- Cs2FeCrS4 (Fddd, No. 70): r2SCAN+rVV10 shifted to the HSE06 gap refractive index at long wavelengths 2.20, electronic permittivity 4.82, refractive index at 589 nm 2.44, birefringence at long wavelengths 0.412, birefringence at 589 nm 0.576, onset of direct absorption at 1 per μm 2.04 eV
- Ni8P (I4/mmm, No. 139): DFT-r2SCAN (remark: metallic, and in good metals electrons carry most of the heat) bulk over shear modulus 2.55, longitudinal sound speed 6.13 km/s, transverse sound speed 3.11 km/s, mean sound speed 3.49 km/s, Debye temperature 475 K, minimum lattice thermal conductivity 1.4 W/(m K)
- Sc2Ni6C (P4/mmm, No. 123): DFT-r2SCAN elastic constant (C11) 293 GPa, elastic constant (C12) 119 GPa, elastic constant (C13) 133 GPa, elastic constant (C33) 226 GPa, elastic constant (C44) 38.7 GPa, elastic constant (C66) 46.8 GPa
- MgGaAl6 (Amm2, No. 38): DFT-r2SCAN mean Bader basin volume (Mg) 5.8 Å³, mean Bader basin volume (Ga) 22.0 Å³, mean Bader basin volume (Al) 17.6 Å³
- RbZnPuSe3 (Cmcm, No. 63): DFT-HSE06 theoretical band gap 2.06 eV
- MgSb3 (Cmcm, No. 63): r2SCAN+rVV10 mean Bader basin volume (Mg) 7.8 Å³, mean Bader basin volume (Sb) 34.8 Å³
- Rb4TlBr5 (I4/m, No. 87): r2SCAN shifted to the HSE06 gap+SOC onset of direct absorption at 1 per μm 4.17 eV, theoretical onset above band gap 0.00 eV, onset of direct absorption at 10 per μm 4.17 eV, direct absorption at 589 nm 0.00 per μm, efficiency of an ideal solar cell 0.5 μm thick by direct absorption 0.0 %
- Pd6Au5As (Immm, No. 71): DFT-r2SCAN formation energy -0.19 eV per atom
- La2Ir7 (P6_3/mmc, No. 194): DFT-r2SCAN theoretical band gap with spin-orbit coupling 0.00 eV
- Sc4Hf2Zr (Immm): DFT-r2SCAN elastic constant (C11) 170 GPa, elastic constant (C12) 29.9 GPa, elastic constant (C13) 27.1 GPa, elastic constant (C22) 138 GPa, elastic constant (C23) 44.8 GPa, elastic constant (C33) 142 GPa
- TiTaTe4 (C2/m): r2SCAN+rVV10 interband ε2 (3 eV) 8.2, interband ε2 (5 eV) 9.1
- Er2NiSn6 (Cmmm, No. 65): DFT-r2SCAN width of hyperbolic range 0.00 eV, mean interband ε2 from 800 to 2500 nm 39
- C16H13BrN2O3 (Cc): r2SCAN+rVV10 electrons per atom (filled shells, C 2p) 2.7, band centre from the valence band top (filled shells, C 2p) -4.96 eV, electrons per atom (filled shells, H 1s) 0.6, band centre from the valence band top (filled shells, H 1s) -6.32 eV, electrons per atom (filled shells, O 2p) 4.6, band centre from the valence band top (filled shells, O 2p) -4.33 eV
- Ba3As4 (Fdd2, No. 43): r2SCAN+rVV10 shifted to the HSE06 gap theoretical onset above band gap 0.31 eV, onset of direct absorption at 10 per μm 1.86 eV, direct absorption at 589 nm 22 per μm, efficiency of an ideal solar cell 0.5 μm thick by direct absorption 24.5 %
- BaFe2S3 (Pm, No. 6): GW (G0W0 from r2SCAN) theoretical band gap 1.50 eV [experiment: BaFe2S3 (Cmcm): band gap = 0.16 eV (Arrhenius fit of resistivity)]
- ZrTa4S8 (P63/mmc): DFT-r2SCAN formation energy -1.41 eV per atom
- tetragonal U3Si: DFT-r2SCAN net magnetic moment 0.40 μB per atom
- MoF4 (P1, No. 1): r2SCAN+U+rVV10 elastic constant (C44) 1.0 GPa, elastic constant (C55) 10.1 GPa, elastic constant (C66) 79.8 GPa, elastic constant (C14) 2.8 GPa, elastic constant (C15) -0.3 GPa, elastic constant (C16) -0.6 GPa
- V3RhAu (I4mm, No. 107): DFT-r2SCAN mean Bader basin volume (V) 11.5 Å³, mean Bader basin volume (Rh) 17.0 Å³, mean Bader basin volume (Au) 19.5 Å³
- SrCuScS3 (Cmcm): r2SCAN shifted to the HSE06 gap refractive index at 589 nm (along a) 2.82, refractive index at 589 nm (along b) 2.63, refractive index at 589 nm (along c) 2.82
- Ti(SO4)2 (C2/m, No. 12): r2SCAN+SOC valence spin splitting 0.00 meV, valence spin splitting coefficient α 0.00 eV Å, conduction spin splitting 0.00 meV, conduction spin splitting coefficient α 0.00 eV Å
- Y3Ga2Sn2 (Immm): DFT-r2SCAN (remark: metallic, and in good metals electrons carry most of the heat) bulk over shear modulus 1.56, longitudinal sound speed 4.69 km/s, transverse sound speed 2.76 km/s, mean sound speed 3.05 km/s, Debye temperature 312 K, minimum lattice thermal conductivity 0.67 W/(m K)
- InAlRuO6 (P-31c, No. 163): DFT-r2SCAN states at the Fermi level per eV per atom of its element (In 5s) 0.009, states at the Fermi level per eV per atom of its element (In 5p) 0.016, states at the Fermi level per eV per atom of its element (Al 3p) 0.021, states at the Fermi level per eV per atom of its element (Ru 4d) 0.96, states at the Fermi level per eV per atom of its element (O 2p) 0.30
- Y4SnTeSe2 (P2/m, No. 10): r2SCAN+rVV10 unscreened plasma energy of free electrons 3.74 eV, least unscreened plasma energy over polarisations 3.51 eV, lowest plasmon 15.98 eV, sunlight absorbed by an opaque piece 57 %, daylight through a 10 nm film 46 %, width of hyperbolic range 0.00 eV